Simulation summary

At the HSE12s level, CoPd2PtTe6 (R-3) (at a pressure of 2 GPa) shows a calculated VBM–CBM gap of 0.00 eV.
At the WC level, Ag5Pd5Sn2 (Pmmm) (Pmmm ordering, 33% unlike pairs) shows a density of states within about 0.4 eV of the Fermi energy of 0.355 states/eV per atom.
According to DFT-r2SCAN, Ca3SeO6 (R-3) has an orientationally averaged effective hole mass (harmonic average) of 2.324 mₑ, a shear modulus (VRH average) of 58.47 GPa, a VRH Young's modulus of 151.9 GPa, a C11 of 231.8 GPa and a C12 of 87.52 GPa.
According to DFT-HSE06, ZrRuFeSn (F-43m) has a calculated Eg^dir of 1.305 eV.
At the DFT (LDA) level, BaSrLaRuO6 (F-43m) (remark: not the ground state) shows a mean atomic volume of 14.9 Å^3/atom.
According to rVV10, LiTlO (Pmmn) has a heat of formation of -1.34 eV per atom.
According to DFT-r2SCAN, FeCo3Ni4 (Immm) has a heat of formation of -0.04 eV per atom.
According to GAM, Ta5WCr4 (P4/mmm) has a mean atomic volume of 15.3 Å^3/atom.
At the DFT-HSE06 level, In2GaAs3 (I4/mmm) shows a heat of formation of -0.04 eV per atom.
According to DFT-r2SCAN, In2Ga5P7 (R3m) (+4.5% uniaxial strain along [0001]) has an avg. transverse strain εT of -0.772 %.
According to DFT-PBEsol, CrPt2Sn (Fm-3m) (remark: not the ground state) has a density of states within about 0.2 eV of the Fermi energy of 0.629 states/eV per atom, a Fermi velocity averaged over the Fermi surface of 5.023 10⁵ m/s, a degree of spin polarisation around EF of 28.50 %, a C11 of 170.1 GPa, a C12 of 191.0 GPa and a C44 of 84.29 GPa.
According to SevenNet-l3i5 (machine-learned potential), Rh8Cu (I4/mmm) has a shear modulus (VRH average) of 95.83 GPa, a VRH Young's modulus of 254.1 GPa, a C11 of 404.0 GPa, a C12 of 119.2 GPa, a C13 of 207.6 GPa and a C33 of 313.6 GPa.
According to DFT-HSE06, Ga2Si2S5O (Cm) has a calculated Eg^dir of 2.204 eV.
At the DFT-PBEsol level, ordered CsCaAs0.25P0.25Sb0.5 (Aem2) shows a mean atomic volume of 38.4 Å^3/atom.
At the HSE12s+SOC level, SrLi4Ge3 (P4/mmm) shows a density of states within about 0.2 eV of the Fermi energy of 0.393 states/eV per atom.
At the mTASK level, VFe (P4/mmm) (remark: doubtful) shows a magnetization M of 0.84 μB/atom. Measurements on VFe (CuZn type, Pm-3m) find a saturation moment per atom of 0.49 μB (0 K, ordered state).
At the MS2 level, CsRbVF2Br4 (I-4m2) (remark: doubtful: it includes the strain energy of another functional's geometry) shows a heat of formation of -1.99 eV per atom.
According to r²SCAN-L, InAl3As4 (I4/mmm) has a density of states within about 0.2 eV of the Fermi energy of 0.485 states/eV per atom.
At the mBJ level, CuBS2 (P2_1) (uniaxial [001] strain of +0.75%) shows a calculated Eg^dir of 1.505 eV. In the lab, unstrained CuBS2 (I-42d) shows a band gap of 3.61 eV (powder, UV-Vis diffuse reflectance).
According to PET-OMat-S (machine-learned potential), CaWO4 (I41/a) has a mean atomic volume of 13.6 Å^3/atom. In experiments on it, the volume is 13.02 Å³/atom (298 K, diffraction).
According to DFT-HSE06, Ge3Cl2Br4 (P-3m1) has an energy at which optical absorption first reaches 10 per micrometre of 3.914 eV, an optical reflectance for 589 nm light of 18.24 %, an index of refraction n for 589 nm light of 2.491, a k (589 nm) of 0.000, an index of refraction n for 193 nm light of 2.152 and a k (193 nm) of 2.140.
At the DFT-r2SCAN level, ordered CuIn0.5Al0.5O2 (P2/m) (under biaxial strain of +1% in the (100) plane, other dimensions fixed) (remark: doubtful) shows an orientationally averaged effective hole mass (harmonic average) of 1.213 mₑ.
At the DFT-r2SCAN level, Ga4Al3P2As5 (Imm2) shows an orientationally averaged effective hole mass (harmonic average) of 0.218 mₑ.
According to PET-OMat-S (machine-learned potential), YRh2P2 (P4/nmm) has a mean atomic volume of 16.1 Å^3/atom.